{"formula": "BiPb", "sg": "Fm-3m", "xc": "DFT-PBE", "lattice parameter a [angstrom]": 6.535, "mass per unit volume [g cm⁻³]": 9.903, "avg. NN distance rNN [angstrom]": 3.268}
{"formula": "Ti4Zr3N7", "sg": "R3m", "case": "+3% uniaxial strain along [0001]", "xc": "DFT-PBE", "lattice parameter a [angstrom]": 3.093, "lattice parameter c [angstrom]": 54.93, "mass per unit volume [g cm⁻³]": 6.164, "avg. NN distance rNN [angstrom]": 2.195, "minimum first-shell coordination distance d_min of Zr [angstrom]": 2.275, "longest center-to-vertex distance in the Zr coordination polyhedron [angstrom]": 2.285}
{"formula": "CuCoNb", "sg": "Imma", "case": "+1.2% uniaxial strain along [001]", "xc": "DFT-PBEsol", "lattice parameter a [angstrom]": 4.643, "lattice parameter b [angstrom]": 4.832, "lattice parameter c [angstrom]": 6.836, "mass per unit volume [g cm⁻³]": 9.328, "avg. NN distance rNN [angstrom]": 2.490, "minimum first-shell coordination distance d_min of Cu [angstrom]": 2.322}
{"formula": "MoHfN2", "sg": "P-3m1", "case": "-1% biaxial strain in the (11-20) plane", "xc": "DFT-PBE", "lattice parameter a [angstrom]": 2.945, "lattice parameter c [angstrom]": 5.737, "mass per unit volume [g cm⁻³]": 11.56, "avg. NN distance rNN [angstrom]": 2.218, "minimum first-shell coordination distance d_min of Hf [angstrom]": 2.247, "longest center-to-vertex distance in the Hf coordination polyhedron [angstrom]": 2.251}
{"formula": "In3Lu", "sg": "Pm-3m", "xc": "DFT-PBEsol", "lattice parameter a [angstrom]": 4.526, "mass per unit volume [g cm⁻³]": 9.301, "avg. NN distance rNN [angstrom]": 3.201, "measured": "a = 4.553 Å (diffraction)"}
{"formula": "ordered In0.625Sc0.375N", "sg": "Cmm2", "case": "-0.75% biaxial strain in the (010) plane", "xc": "DFT-PBEsol", "lattice parameter a [angstrom]": 6.943, "lattice parameter b [angstrom]": 7.048, "lattice parameter c [angstrom]": 9.730, "mass per unit volume [g cm⁻³]": 5.727, "avg. NN distance rNN [angstrom]": 2.116, "minimum first-shell coordination distance d_min of N [angstrom]": 2.085}
{"formula": "Ga4Cr", "sg": "C2/m", "case": "+2% biaxial strain in the (001) plane", "xc": "DFT-PBE", "lattice parameter a [angstrom]": 9.250, "lattice parameter b [angstrom]": 3.892, "lattice parameter c [angstrom]": 6.224, "mass per unit volume [g cm⁻³]": 6.647, "avg. NN distance rNN [angstrom]": 2.729, "minimum first-shell coordination distance d_min of Cr [angstrom]": 2.802}
{"formula": "HfZrSn4S12", "case": "sheet, +1% uniaxial strain along a shortest lattice vector", "xc": "DFT-PBE", "lattice parameter a [angstrom]": 7.434, "lattice parameter b [angstrom]": 9.794, "avg. NN distance rNN [angstrom]": 2.583, "thickness t measured between outermost atomic centres [angstrom]": 2.961, "minimum first-shell coordination distance d_min of Hf [angstrom]": 2.567, "longest center-to-vertex distance in the Hf coordination polyhedron [angstrom]": 2.597}
{"formula": "AlY2BN4", "sg": "Cm", "xc": "DFT (r2SCAN)", "lattice parameter a [angstrom]": 11.13, "lattice parameter b [angstrom]": 3.449, "lattice parameter c [angstrom]": 6.186, "mass per unit volume [g cm⁻³]": 4.269, "avg. NN distance rNN [angstrom]": 1.772, "interaxial angle β in the conventional cell [degrees]": 117.1}
{"formula": "tetragonal InAgS2", "case": "+2% biaxial strain in the (110) plane", "xc": "DFT-PBEsol", "lattice parameter a [angstrom]": 5.798, "lattice parameter c [angstrom]": 11.55, "mass per unit volume [g cm⁻³]": 4.909, "avg. NN distance rNN [angstrom]": 2.496, "minimum first-shell coordination distance d_min of S [angstrom]": 2.486, "longest center-to-vertex distance in the S coordination polyhedron [angstrom]": 2.529, "measured": "unstrained InAgS2 (chalcopyrite, I-42d): a = 5.828, c = 11.19 Å (298 K, low-temperature form), density 5 g/cm³ (low-temperature form)"}
{"formula": "NbTa3CN3", "sg": "Cm", "case": "at 12 GPa", "xc": "DFT (r2SCAN)", "lattice parameter a [angstrom]": 13.07, "lattice parameter b [angstrom]": 3.138, "lattice parameter c [angstrom]": 5.416, "mass per unit volume [g cm⁻³]": 11.31, "avg. NN distance rNN [angstrom]": 1.984, "minimum first-shell coordination distance d_min of N [angstrom]": 1.966}
{"formula": "RuAl2", "sg": "I4/mmm", "xc": "DFT-PBEsol", "lattice parameter a [angstrom]": 3.127, "lattice parameter c [angstrom]": 8.428, "mass per unit volume [g cm⁻³]": 6.247, "avg. NN distance rNN [angstrom]": 2.587, "minimum first-shell coordination distance d_min of Ru [angstrom]": 2.587, "longest center-to-vertex distance in the Ru coordination polyhedron [angstrom]": 3.127, "measured": "RuAl2 (Fddd): density 6.206 g/cm³ (X-ray)"}
{"formula": "Co6Sn4C", "sg": "P63/mmc", "xc": "DFT-PBE", "lattice parameter a [angstrom]": 5.296, "lattice parameter c [angstrom]": 13.16}
{"formula": "La4Y2O9", "sg": "C2/m", "case": "-0.75% biaxial strain in the (001) plane", "xc": "DFT (r2SCAN)", "lattice parameter a [angstrom]": 13.63, "lattice parameter b [angstrom]": 3.819, "lattice parameter c [angstrom]": 8.989, "mass per unit volume [g cm⁻³]": 6.381, "avg. NN distance rNN [angstrom]": 2.327, "minimum first-shell coordination distance d_min of La [angstrom]": 2.334}
{"formula": "ScSi2NbO8", "sg": "I-4m2", "case": "+3.6% biaxial strain in the (001) plane", "xc": "DFT-PBE", "lattice parameter a [angstrom]": 6.786, "lattice parameter c [angstrom]": 5.850, "mass per unit volume [g cm⁻³]": 3.970, "avg. NN distance rNN [angstrom]": 1.743, "minimum first-shell coordination distance d_min of Nb [angstrom]": 2.148, "longest center-to-vertex distance in the Nb coordination polyhedron [angstrom]": 2.158}
{"formula": "SrCaSn2O6", "sg": "Fm-3m", "case": "at 7.5 GPa", "xc": "DFT-PBEsol", "lattice parameter a [angstrom]": 7.958, "mass per unit volume [g cm⁻³]": 6.077, "avg. NN distance rNN [angstrom]": 2.154, "minimum first-shell coordination distance d_min of Sn [angstrom]": 1.989, "longest center-to-vertex distance in the Sn coordination polyhedron [angstrom]": 1.989, "relative volume variation [%]": -4.130}
{"formula": "2H-GaSb", "case": "at 2 GPa", "xc": "DFT-PBEsol", "lattice parameter a [angstrom]": 4.255, "lattice parameter c [angstrom]": 7.013, "mass per unit volume [g cm⁻³]": 5.784, "avg. NN distance rNN [angstrom]": 2.611, "minimum first-shell coordination distance d_min of Sb [angstrom]": 2.611, "longest center-to-vertex distance in the Sb coordination polyhedron [angstrom]": 2.622, "measured": "GaSb (zinc blende, F-43m) at ambient pressure: density 5.6146 g/cm³ (300 K, X-ray density)"}
{"formula": "hexagonal FeGe", "sg": "P6/mmm", "xc": "DFT-PBEsol", "lattice parameter a [angstrom]": 4.900, "lattice parameter c [angstrom]": 3.979, "mass per unit volume [g cm⁻³]": 7.737, "avg. NN distance rNN [angstrom]": 2.443, "minimum first-shell coordination distance d_min of Fe [angstrom]": 2.441, "longest center-to-vertex distance in the Fe coordination polyhedron [angstrom]": 2.450, "measured": "a = 4.998, c = 4.051 Å (single crystal, 293 K, single-crystal X-ray diffraction)"}
{"formula": "RuWSi", "sg": "P-62m", "xc": "DFT-PBEsol", "lattice parameter a [angstrom]": 6.120, "lattice parameter c [angstrom]": 3.834, "mass per unit volume [g cm⁻³]": 12.54, "avg. NN distance rNN [angstrom]": 2.430}
{"formula": "Zr2NdNaO6", "sg": "Fm-3m", "xc": "DFT-PBE", "lattice parameter a [angstrom]": 8.275, "mass per unit volume [g cm⁻³]": 5.224, "avg. NN distance rNN [angstrom]": 2.240, "minimum first-shell coordination distance d_min of Nd [angstrom]": 2.926, "longest center-to-vertex distance in the Nd coordination polyhedron [angstrom]": 2.926}
{"formula": "AuGd2Si3", "sg": "Fmmm", "xc": "PBE+U", "lattice parameter a [angstrom]": 8.224, "lattice parameter b [angstrom]": 8.370, "lattice parameter c [angstrom]": 14.25}
{"formula": "zinc-blende InP", "xc": "DFT (r2SCAN)", "lattice parameter a [angstrom]": 5.903, "mass per unit volume [g cm⁻³]": 4.708, "avg. NN distance rNN [angstrom]": 2.556, "measured": "a = 5.86 Å (zinc blende, powder XRD), density 4.79 g/cm³ (cubic)"}
{"formula": "Ga2In2Sb3P", "sg": "R3m", "case": "+2% biaxial strain in the (0001) plane", "xc": "DFT-PBE", "lattice parameter a [angstrom]": 4.518, "lattice parameter c [angstrom]": 43.18, "mass per unit volume [g cm⁻³]": 4.995, "avg. NN distance rNN [angstrom]": 2.681, "minimum first-shell coordination distance d_min of P [angstrom]": 2.578, "longest center-to-vertex distance in the P coordination polyhedron [angstrom]": 2.677}
{"formula": "Cd2SSe", "sg": "P4/mmm", "case": "at 2 GPa", "xc": "DFT (LDA)", "lattice parameter a [angstrom]": 3.835, "lattice parameter c [angstrom]": 5.433, "mass per unit volume [g cm⁻³]": 6.980, "avg. NN distance rNN [angstrom]": 2.712, "minimum first-shell coordination distance d_min of Cd [angstrom]": 2.712, "longest center-to-vertex distance in the Cd coordination polyhedron [angstrom]": 2.717}
{"formula": "ordered Cd0.5Hg0.5S", "sg": "Cm", "case": "-0.5% uniaxial strain along [100]", "xc": "DFT (r2SCAN)", "lattice parameter a [angstrom]": 15.35, "lattice parameter b [angstrom]": 4.194, "lattice parameter c [angstrom]": 7.230, "mass per unit volume [g cm⁻³]": 6.071, "avg. NN distance rNN [angstrom]": 2.552, "minimum first-shell coordination distance d_min of Cd [angstrom]": 2.547}
{"formula": "ordered Si0.5Ge0.5", "sg": "I-4m2", "case": "-2.4% biaxial strain in the (001) plane", "xc": "DFT-PBEsol", "lattice parameter a [angstrom]": 3.829, "lattice parameter c [angstrom]": 16.92, "mass per unit volume [g cm⁻³]": 4.045, "avg. NN distance rNN [angstrom]": 2.367, "minimum first-shell coordination distance d_min of Si [angstrom]": 2.347, "longest center-to-vertex distance in the Si coordination polyhedron [angstrom]": 2.376}
{"formula": "As2Te3", "case": "two-dimensional crystal, +0.75% uniaxial strain along a shortest lattice vector", "xc": "DFT-PBEsol", "lattice parameter a [angstrom]": 4.003, "lattice parameter b [angstrom]": 9.929, "avg. NN distance rNN [angstrom]": 2.715, "thickness t measured between outermost atomic centres [angstrom]": 5.987, "minimum first-shell coordination distance d_min of As [angstrom]": 2.636, "longest center-to-vertex distance in the As coordination polyhedron [angstrom]": 2.927}
{"formula": "Bi2O2Se", "sg": "I4/mmm", "case": "+4.5% uniaxial strain along [001]", "xc": "DFT-PBEsol", "lattice parameter a [angstrom]": 3.843, "lattice parameter c [angstrom]": 12.70, "mass per unit volume [g cm⁻³]": 9.367, "avg. NN distance rNN [angstrom]": 2.517, "minimum first-shell coordination distance d_min of Se [angstrom]": 3.300, "longest center-to-vertex distance in the Se coordination polyhedron [angstrom]": 3.843, "measured": "unstrained Bi2O2Se (tetragonal layered, I4/mmm): a = 3.88, c = 12.16 Å"}
{"formula": "Ni8PtFe3", "sg": "Pmmm", "xc": "DFT-PBEsol", "lattice parameter a [angstrom]": 3.543, "lattice parameter b [angstrom]": 3.545, "lattice parameter c [angstrom]": 10.56, "mass per unit volume [g cm⁻³]": 10.42, "avg. NN distance rNN [angstrom]": 2.468, "minimum first-shell coordination distance d_min of Pt [angstrom]": 2.506}
{"formula": "ordered Mo0.75W0.25Si2", "sg": "Immm", "case": "+1.5% biaxial strain in the (010) plane", "xc": "DFT (r2SCAN)", "lattice parameter a [angstrom]": 4.603, "lattice parameter b [angstrom]": 7.778, "lattice parameter c [angstrom]": 9.206, "mass per unit volume [g cm⁻³]": 7.017, "avg. NN distance rNN [angstrom]": 2.575, "minimum first-shell coordination distance d_min of Si [angstrom]": 2.556}
{"formula": "ordered TiGe0.5Si1.5", "sg": "C222", "case": "+1.5% uniaxial strain along [001]", "xc": "DFT (r2SCAN)", "lattice parameter a [angstrom]": 4.824, "lattice parameter b [angstrom]": 8.329, "lattice parameter c [angstrom]": 8.719, "mass per unit volume [g cm⁻³]": 4.790, "avg. NN distance rNN [angstrom]": 2.558, "minimum first-shell coordination distance d_min of Ti [angstrom]": 2.570}
{"formula": "BiTeCl", "sg": "P63mc", "case": "-0.8% biaxial strain in the (0001) plane", "xc": "PBE+D3(BJ)", "lattice parameter a [angstrom]": 4.208, "lattice parameter c [angstrom]": 12.57, "mass per unit volume [g cm⁻³]": 6.408, "avg. NN distance rNN [angstrom]": 2.986, "minimum first-shell coordination distance d_min of Bi [angstrom]": 2.973, "longest center-to-vertex distance in the Bi coordination polyhedron [angstrom]": 3.012, "measured": "unstrained BiTeCl (P63mc): a = 4.241 Å"}